Calculated properties

Na4IrO4 (I4/m), at 5 GPa by GGA-PBE (remark: without LO-TO splitting) -> highest Γ-point phonon frequency 714 1/cm
zincblende Si0.5Ge0.5, (001) in-plane biaxial strain of +1%, no out-of-plane cell relaxation by Tersoff (force field) (remark: without LO-TO splitting) -> highest Γ-point phonon frequency 438 1/cm; vs measured: Si0.5Ge0.5 (diamond-type random alloy, Fd-3m): highest zone-centre phonon = 490 cm⁻¹ (film, 300 K, Raman scattering)
Ir3Cu4Al5 (Cmm2, no. 35) by PET-OMat-S (machine-learned potential) (remark: without LO-TO splitting) -> highest Γ-point phonon frequency 385 1/cm
Sr2BiNbO6 (P4/mmm, no. 123) by SevenNet-0 (machine-learned potential) (remark: without LO-TO splitting) -> highest Γ-point phonon frequency 699 1/cm